Q: What does r2SCAN+D3(BJ)-ATM give for Ca2CdSe3 in Immm?
A: The E_f is -1.52 eV atom⁻¹.

Task: estimate the rev-vdW-DF2 result for BaMg2AuZn in I4mm.
Answer: V/N 25.3 Å³ per atom

Task: estimate the r2SCAN+D3(BJ)-ATM result for CsMg4SbBi2 in P4/mmm (remark: doubtful).
Answer: electron effective mass m* 0.35 m₀

Q: What does rMS-RPBEl give for Y2MoAl3 in R-3m?
A: The V/N is 20.4 Å³ per atom.

Q: What does rSCAN give for KSrBi in F-43m?
A: The electron effective mass m* is 0.16 m₀.

Task: estimate the PET-OMAD-S (machine-learned potential) result for beta1-Cu3Al in Fm-3m (remark: without LO-TO splitting).
Answer: highest phonon wavenumber at q = 0 (without LO–TO splitting) 290 cm^-1

Q: What does HSE06 give for Al2TeSSe in Cc (cell parameters taken from Ga2TeSSe)?
A: The calculated minimum direct band gap is 3.349 eV.

Task: estimate the LDA (VWN) result for Ta2Ge in I4/mcm.
Answer: density of electronic states g(E) within roughly 0.2 eV on either side of the Fermi level 0.604 states/eV per atom

Task: estimate the HSE06 result for Rb2KTlCl4 in P2/m (on the lattice of Rb2KTlBr4).
Answer: calculated band gap 5.12 eV

Task: estimate the LDA result for Nb2Ti2GeSi in P4mm.
Answer: calculated band gap 0.00 eV

Task: estimate the HSEsol+SOC result for Ni2AuCd in P4/mmm (under uniaxial strain of -1% in the [100] direction).
Answer: calculated band gap 0.00 eV

Task: estimate the r2SCAN result for Ca2In4SO7 in R3m.
Answer: theoretical density 5.383 g cm⁻³, avg. NN distance r_NN 2.228 Å, cell parameter a 6.687 Å, unit-cell edge length c 16.33 Å, mean nearest-neighbour (NN) distance of oxygen for a coordination number of 4 2.226 Å and mean nearest-neighbour (NN) distance of sulfur for a coordination number of 4 2.545 Å

Task: estimate the HSE06 result for VMoSi2C4 in P3m1.
Answer: calculated band gap 0.00 eV

Q: What does PBEsol give for Sr3SSe2 in Immm?
A: The ε(0) is 11.7.

Q: What does PBEsol+DMFT give for Hf4TiS6Se4 in P3m1?
A: The largest lasting magnetic moment of any d shell in the paramagnetic regime is 0.021 μ_B and the largest unscreened (instantaneous) d-shell local moment is 1.432 μ_B.

Task: estimate the v2-sregTM result for Fe4Al3 in I4/mmm (uniaxial strain ∥ [001]: +4.5%, transverse dimensions constant).
Answer: magnetic moment per atom 1.27 μB/atom

Task: estimate the SevenNet-l3i5 (machine-learned potential) result for Ni2CuZn4 in I4/mmm.
Answer: second-order elastic constant C44 64.37 GPa and isotropic Poisson ratio (VRH) 0.405

Task: estimate the r2SCAN result for Lu4O in Pm-3m.
Answer: V/N 22.0 Å³ per atom

Task: estimate the PBEsol result for Fe3GeAl2 in P4/mmm.
Answer: second-order elastic constant C13 140.2 GPa, second-order elastic constant C33 317.7 GPa, second-order elastic constant C44 138.0 GPa, max. atomic spin moment m_s 0.626 μ_B, isotropic Poisson ratio (VRH) 0.259 and v_L (polycrystal) 7.075 km s⁻¹

Task: estimate the HSE06 result for Ba2CrSbO6 in Fm-3m.
Answer: magnetic moment per atom 0.30 μB/atom

Q: What does PBEsol give for Ta2GaGe in R3m?
A: The E_f is -0.10 eV atom⁻¹.

Q: What does r2SCAN give for LuGa3Al2P6 in P3m1?
A: The V/N is 21.7 Å³ per atom.

Q: What does r2SCAN+rVV10 give for TlSe-type InGaTe2 in I4/mcm?
A: The V/N is 29.7 Å³ per atom.

Q: What does LDA give for Ge2As2Te5 in P-3m1 (under uniaxial strain of -1.5% in the [11-20] direction)?
A: The frequency of the lowest Γ-point optical mode (negative values denote imaginary frequencies) is -49.69 cm^-1.

Task: estimate the r2SCAN+rVV10 result for MgSn2S3 in Immm.
Answer: V/N 22.2 Å³ per atom

Q: What does HSE06 give for Hf2SiGe in Amm2?
A: The density of electronic states g(E) within roughly 0.2 eV on either side of the Fermi level is 0.224 states/eV per atom.

Task: estimate the r2SCAN result for HfVCN in P-6m2 (remark: doubtful).
Answer: intrinsic resistivity at 300 K 52.8 micro-ohm cm

Task: estimate the r2SCAN result for CoPd2Si6 in P-3m1 (cell parameters taken from CoNi2Si6).
Answer: intrinsic resistivity at 300 K 11.0 micro-ohm cm

In the lab, unstrained LuTaO4 (P2/c) shows a volume of 11.92 Å³/atom (diffraction).
Q: What does PET-MAD-S 1.6 (machine-learned potential) give for M-type LuTaO4 in C2/c (-1% uniaxial strain along [001])?
A: The V/N is 11.7 Å³ per atom.

Q: What does HSE06+BSE give for Ca2GeSiN4 in I-4?
A: The refractive index at 589 nm including excitonic effects is 2.351.

Task: estimate the optB88-vdW result for ScTe in P-6m2.
Answer: density of electronic states g(E) within roughly 0.2 eV on either side of the Fermi level 1.477 states/eV per atom and average v_F 2.297 10⁵ m/s

Task: estimate the MS-B86bl result for Mg3ZnO4 in Cmmm (under 2 GPa pressure).
Answer: calculated band gap 3.61 eV